Task: estimate the HSE06 result for TlInP2Se6 (space group P-1, triclinic) (r2SCAN+rVV10 optimized structure) (remark: it relaxed far from the starting structure).
Answer: theoretical bandgap energy 2.18 eV

Q: What does revPBE give for zircon-type gadolinium orthovanadate?
A: The Gd spin moment is 6.84 Bohr magnetons.

Q: What does PBE give for YSAG (yttrium scandium aluminium garnet)?
A: The atomic volume is 12.0 Å³/atom.
Measurements on it find a volume of 11.55 Å³/atom (diffraction).

Q: What does r2SCANh give for strontianite (strontium carbonate) (space group Pnma, orthorhombic)?
A: The atomic volume is 12.9 Å³/atom.
When it is measured, the volume is 12.76 Å³/atom (diffraction).